omega-Fe
functional: DFT-r2SCAN
V/N: 12.3 Å³ per atom
measured: Fe (Im-3m): volume = 11.77 Å³/atom (300 K, diffraction)

HgZn2SeTe2 (Imm2)
functional: DD-RSH-CAM
calculated Eg: 1.49 eV

Y3NiLi2Al3 (P-62m)
functional: DFT-r2SCAN
ΔHf: -0.35 eV/atom

BaAu2Ga2 (I4/mmm)
functional: DFT (LDA)
V/N: 22.0 Å³ per atom

HfZr2Rh6Ga3 (Immm), at 2.5 GPa
functional: optB88-vdW
DOS within ~0.4 eV of EF: 0.309 states/eV per atom

Sr2LaFe3O9 (P-3m1)
functional: LDA+U
DOS within ~0.4 eV of EF: 0.124 states/eV per atom
spin polarisation near the Fermi level: 82.91 %
largest local magnetic moment (spin contribution): 3.885 Bohr magnetons
measured: Sr2LaFe3O9 (P-3c1): ordered moment = 2.53 μB (for Fe, 5 K, neutron powder diffraction)

GaSb (C2/m)
functional: MS-B86bl
DOS within ~0.4 eV of EF: 0.056 states/eV per atom

Cu2CdGeSeSTe2 (Cm)
functional: DFT-PBEsol
softest optical mode frequency at q = 0 (negative if unstable): 42.02 1/cm

TiPd3Au2 (Cmmm)
functional: SevenNet-l3i5 (machine-learned potential)
ΔHf: -0.44 eV/atom

BaPtZn2Si (I4mm)
functional: PET-OMat-S (machine-learned potential)
V/N: 21.2 Å³ per atom

HfPtGe2 (P4/nmm)
functional: DFT (LDA)
remark: without LO-TO splitting
highest optical phonon frequency at Γ: 220 1/cm

MoW2AlN4 (P3m1)
functional: DFT-r2SCAN
V/N: 11.4 Å³ per atom

Ba2CuAgCd2S5 (Cm)
functional: DFT-HSE06
cell length a: 14.56 Å
lattice parameter b: 4.182 Å
lattice parameter c: 9.595 Å
ρ: 5.207 g/cm^3
mean nearest-neighbor separation: 2.595 Å
angle β between the conventional lattice vectors a and c: 114.8 °

Ga7PAs6 (I-4m2)
functional: DFT-PBEsol
electron effective mass m*: 0.04 m₀

Ca4BiTe2Br (I4/mmm)
functional: PBEsol+D3
calculated Eg^dir: 1.033 eV

MnNi (Cmmm)
functional: MEAM (force field)
V/N: 11.7 Å³ per atom
measured: MnNi (P4/mmm): volume = 11.89 Å³/atom (diffraction)